Calculated properties

| formula | space group | system | functional | remark | result | experiment |
|---|---|---|---|---|---|---|
| BePbN2 | I-42d | - | DFT-PBEsol | - | formation energy 0.05 eV atom⁻¹ | - |
| trigonal CdIr<sub>2</sub>Sn<sub>2</sub> | P-3m1 | - | hybrid DFT (HSE06) | - | lowest Γ-point phonon frequency excluding acoustic modes (imaginary reported as negative) 76.37 cm^-1 | - |
| ScCo2Pb | Fm-3m | - | DFT (LDA) | - | lowest Γ-point phonon frequency excluding acoustic modes (imaginary reported as negative) 172.6 cm^-1 | - |
| trigonal NiCuP<sub>2</sub> | P-3m1 | - | hybrid DFT (HSE06) | - | density of electronic states g(E) within roughly 0.2 eV on either side of the Fermi level 0.219 states/eV per atom; Fermi velocity averaged over the Fermi surface 8.575 10⁵ m/s | - |
| BaLaAgS3 | Cmcm | -1.5% uniaxial strain along [001] | DFT-PBEsol | - | E<sub>strained</sub> − E<sub>unstrained</sub> 1.396 meV/atom; uniaxial stress (tension positive) -1.194 GPa | - |
| cubic IrRhCuGa | F-43m | - | hybrid DFT (HSE06) | - | lowest Γ-point phonon frequency excluding acoustic modes (imaginary reported as negative) 157.1 cm^-1 | - |
| gray antimony (Sb) | - | +1% biaxial strain in the (11-20) plane, other dimensions held | DFT (LDA) | without LO-TO splitting | top zone-centre optical mode 150 cm^-1 | unstrained Sb (rhombohedral beta-antimony, R-3m): highest zone-centre phonon = 150.1 cm⁻¹ (Raman microscopy) |
| La4Ni2Zn2BC | I4/mmm | - | hybrid DFT (HSE06) | doubtful: the cell and its end members may not have kept one structure | La<sub>2</sub>NiZnC–La<sub>2</sub>NiZnB mixing energy (P4/mmm endmembers as reference) -14.54 meV/atom | - |